PBEsol predicts that the barium scandium bismuth oxide Ba2ScBiO6 (R-3, No. 148) has a lattice constant a of 5.904 Å, a lattice constant c of 14.43 Å, a density of 7.144 g/cm³, a mean distance to the nearest neighbour of 2.230 Å, a shortest distance from Bi to its first shell of neighbours of 2.098 Å and a longest distance from Bi to its first shell of neighbours of 2.098 Å. HSE06 predicts that Ag2MgSiSe4 (I-42m, No. 121) (-1.5% uniaxial strain along [001]) has a lattice constant a of 5.815 Å, a lattice constant c of 11.97 Å, a density of 4.793 g/cm³, a mean distance to the nearest neighbour of 2.419 Å, a shortest distance from Se to its first shell of neighbours of 2.286 Å and a longest distance from Se to its first shell of neighbours of 2.647 Å. PBEsol gives BiCdCaK2Sb (I2_12_12_1, No. 24) a lattice constant a of 7.009 Å, a lattice constant b of 7.013 Å, a lattice constant c of 16.81 Å, a density of 4.512 g/cm³ and a mean distance to the nearest neighbour of 3.245 Å. r2SCAN+D3(BJ) gives the niobium cadmium iodide NbCdI4 (C2/m, No. 12) a lattice constant a of 14.98 Å, a lattice constant b of 3.893 Å, a lattice constant c of 7.759 Å, a density of 5.844 g/cm³, a mean distance to the nearest neighbour of 2.859 Å and a β of the conventional cell of 116.5 °. r²SCAN gives the rubidium lithium cadmium oxide RbLiCdO2 (C2/m, No. 12) (+3% biaxial strain in the (001) plane) a lattice constant a of 11.83 Å, a lattice constant b of 3.722 Å, a lattice constant c of 7.798 Å, a density of 4.680 g/cm³, a mean distance to the nearest neighbour of 2.231 Å and a shortest distance from Li to its first shell of neighbours of 2.042 Å. HSE06 predicts that GaInAsP (P-4m2, No. 115) (+0.75% uniaxial strain along [001]) has a lattice constant a of 4.074 Å, a lattice constant c of 11.72 Å, a density of 4.960 g/cm³, a mean distance to the nearest neighbour of 2.481 Å, a shortest distance from P to its first shell of neighbours of 2.418 Å and a longest distance from P to its first shell of neighbours of 2.549 Å. r²SCAN gives Al2Ga2N3As (P3m1, No. 156) (+1% biaxial strain in the (0001) plane) a lattice constant a of 3.351 Å, a lattice constant c of 11.03 Å, a density of 4.805 g/cm³, a mean distance to the nearest neighbour of 1.996 Å, a shortest distance from As to its first shell of neighbours of 2.294 Å and a longest distance from As to its first shell of neighbours of 2.476 Å. r²SCAN predicts that Al3B3As4Sb2 (P3m1, No. 156) has a lattice constant a of 3.807 Å, a lattice constant c of 19.10 Å, a density of 4.546 g/cm³ and a mean distance to the nearest neighbour of 2.289 Å. r²SCAN predicts that TaCs3O2S2 (Imm2, No. 44) (at 2 GPa) has a lattice constant a of 6.650 Å, a lattice constant b of 10.45 Å, a lattice constant c of 7.062 Å, a density of 4.574 g/cm³, a mean distance to the nearest neighbour of 2.412 Å and a shortest distance from O to its first shell of neighbours of 1.804 Å. r²SCAN gives AlInPSb (R3m, No. 160) a lattice constant a of 4.254 Å, a lattice constant c of 42.08 Å, a density of 4.448 g/cm³ and a mean distance to the nearest neighbour of 2.582 Å. r2SCAN+D3(BJ) predicts that Pt2SnS4Se2 (P3m1, No. 156) has a lattice constant a of 3.638 Å, a lattice constant c of 16.43 Å, a density of 7.014 g/cm³, a mean distance to the nearest neighbour of 2.482 Å, a shortest distance from Se to its first shell of neighbours of 2.480 Å and a longest distance from Se to its first shell of neighbours of 2.659 Å. r²SCAN predicts that Cd3Mg2Se2Te3 (Imm2, No. 44) has a lattice constant a of 4.493 Å, a lattice constant b of 4.498 Å, a lattice constant c of 31.53 Å, a density of 4.830 g/cm³, a mean distance to the nearest neighbour of 2.713 Å and a shortest distance from Mg to its first shell of neighbours of 2.612 Å. r²SCAN predicts that ZnAg2GeS3Te (Cm, No. 8) has a lattice constant a of 7.946 Å, a lattice constant b of 7.633 Å, a lattice constant c of 7.312 Å, a density of 5.131 g/cm³, a mean distance to the nearest neighbour of 2.376 Å and a β of the conventional cell of 122.6 °. r²SCAN predicts that the Ba-Mg-Ag compound BaMgAg (P4/nmm, No. 129) has a lattice constant a of 4.668 Å, a lattice constant c of 8.794 Å, a density of 4.671 g/cm³, a mean distance to the nearest neighbour of 3.099 Å and a mean distance from Ag to its 4 nearest neighbours of 2.886 Å. r²SCAN predicts that the potassium calcium magnesium arsenide K2CaMgAs2 (P-4m2, No. 115) has a lattice constant a of 4.804 Å, a lattice constant c of 7.763 Å, a density of 2.710 g/cm³ and a mean distance to the nearest neighbour of 3.031 Å. r²SCAN predicts that Ga2InBAs4 (R3m, No. 160) has a lattice constant a of 3.940 Å, a lattice constant c of 39.08 Å, a density of 5.355 g/cm³, a mean distance to the nearest neighbour of 2.341 Å, a shortest distance from In to its first shell of neighbours of 2.539 Å and a longest distance from In to its first shell of neighbours of 2.612 Å. r²SCAN gives hcp Al (P63/mmc) (-1.6% uniaxial strain along [0001]) a lattice constant a of 2.835 Å, a lattice constant c of 4.565 Å, a density of 2.820 g/cm³, a mean distance to the nearest neighbour of 2.809 Å, a shortest distance from Al to its first shell of neighbours of 2.809 Å and a longest distance from Al to its first shell of neighbours of 2.835 Å. In experiments on unstrained Al (cubic, Fm-3m), the density is 2.7 g/cm³ (293 K). r²SCAN predicts that the titanium cobalt silicide TiCoSi (P4/nmm, No. 129) has a lattice constant a of 3.602 Å, a lattice constant c of 6.072 Å, a density of 5.687 g/cm³, a mean distance to the nearest neighbour of 2.397 Å, a shortest distance from Si to its first shell of neighbours of 2.290 Å and a longest distance from Si to its first shell of neighbours of 2.290 Å. r²SCAN gives Nb2TaSiC4 (P3m1, No. 156) a lattice constant a of 3.296 Å, a lattice constant c of 11.22 Å, a density of 6.963 g/cm³ and a mean distance to the nearest neighbour of 2.015 Å. r²SCAN predicts that Fe2Pb2OS2F2 (I4/mmm, No. 139) (at 4 GPa) has a lattice constant a of 3.957 Å, a lattice constant c of 18.14 Å, a density of 7.535 g/cm³, a mean distance to the nearest neighbour of 2.340 Å, a shortest distance from Fe to its first shell of neighbours of 1.978 Å and a longest distance from Fe to its first shell of neighbours of 1.978 Å. r²SCAN gives AlB3N4 (P-4m2, No. 115) (+3% uniaxial strain along [110]) a lattice constant a of 2.700 Å, a lattice constant c of 7.729 Å, a density of 3.405 g/cm³, a mean distance to the nearest neighbour of 1.636 Å, a shortest distance from N to its first shell of neighbours of 1.609 Å and a longest distance from N to its first shell of neighbours of 1.617 Å. PBEsol predicts that Zn3Ga (P-1) has a lattice constant a of 3.068 Å, a lattice constant b of 4.657 Å, a lattice constant c of 4.495 Å, a density of 7.306 g/cm³, a mean distance to the nearest neighbour of 2.568 Å and a mean distance from Ga to its 12 nearest neighbours of 2.794 Å. r²SCAN predicts that the Zr-Pt-In compound Zr6PtIn (Pm-3, No. 200) has a lattice constant a of 5.534 Å, a density of 8.399 g/cm³ and a mean distance to the nearest neighbour of 2.786 Å. PBEsol predicts that rosiaite-type calcium metaantimonate (-4.5% biaxial strain in the (0001) plane) has a lattice constant a of 5.040 Å, a lattice constant c of 5.264 Å, a density of 5.444 g/cm³, a mean distance to the nearest neighbour of 2.020 Å, a shortest distance from Sb to its first shell of neighbours of 1.979 Å and a longest distance from Sb to its first shell of neighbours of 1.979 Å. In experiments on unstrained CaSb2O6 (PbSb2O6 type, P-31m), a = 5.23, c = 5.02 Å. HSE06 predicts that the magnesium cadmium sulfide MgCd3S4 (R3m, No. 160) has a lattice constant a of 4.124 Å, a lattice constant c of 40.37 Å, a density of 4.102 g/cm³, a mean distance to the nearest neighbour of 2.510 Å, a shortest distance from Mg to its first shell of neighbours of 2.448 Å and a longest distance from Mg to its first shell of neighbours of 2.490 Å. r²SCAN predicts that PtNi2Si4 (R-3m) (at 3 GPa) has a lattice constant a of 3.648 Å, a lattice constant c of 24.32 Å, a density of 7.551 g/cm³ and a mean distance to the nearest neighbour of 2.326 Å. r²SCAN gives the potassium thallium tantalum selenide K2TlTaSe4 (I-42m, No. 121) (-2.4% biaxial strain in the (001) plane) a lattice constant a of 7.845 Å, a lattice constant c of 8.026 Å, a density of 5.240 g/cm³, a mean distance to the nearest neighbour of 2.715 Å, a shortest distance from Se to its first shell of neighbours of 2.405 Å and a longest distance from Se to its first shell of neighbours of 2.405 Å. HSE06 predicts that the strontium zirconium nitride SrZrN2 (R-3m, No. 166) has a lattice constant a of 3.363 Å, a lattice constant c of 17.72 Å, a density of 5.938 g/cm³, a mean distance to the nearest neighbour of 2.361 Å, a shortest distance from Sr to its first shell of neighbours of 2.630 Å and a longest distance from Sr to its first shell of neighbours of 2.630 Å. In the lab, it shows a = 3.373, c = 17.676 Å (powder X-ray diffraction). r²SCAN predicts that the potassium yttrium sulfide KYS2 (P-3m1, No. 164) has a lattice constant a of 4.008 Å, a lattice constant c of 7.555 Å, a density of 3.035 g/cm³, a mean distance to the nearest neighbour of 2.883 Å and a mean distance from S to its 3 nearest neighbours of 2.766 Å. HSE06+D3 predicts that Sc2CF2 (R-3m, No. 166) (+2.25% biaxial strain in the (0001) plane) has a lattice constant a of 3.335 Å, a lattice constant c of 21.37 Å, a density of 3.385 g/cm³, a mean distance to the nearest neighbour of 2.236 Å, a shortest distance from C to its first shell of neighbours of 2.293 Å and a longest distance from C to its first shell of neighbours of 2.293 Å. r²SCAN gives MgPb2SnS4 (P2/m) (+1.2% uniaxial strain along [100]) a lattice constant a of 7.116 Å, a lattice constant b of 4.044 Å, a lattice constant c of 7.066 Å, a density of 5.930 g/cm³, a mean distance to the nearest neighbour of 2.813 Å and a shortest distance from Mg to its first shell of neighbours of 2.739 Å. r2SCAN+D3(BJ) predicts that Sc3AsS2Se4 (Cm, No. 8) (+0.75% uniaxial strain along [010]) has a lattice constant a of 18.56 Å, a lattice constant b of 3.772 Å, a lattice constant c of 6.546 Å, a density of 4.303 g/cm³, a mean distance to the nearest neighbour of 2.539 Å and a shortest distance from As to its first shell of neighbours of 2.414 Å.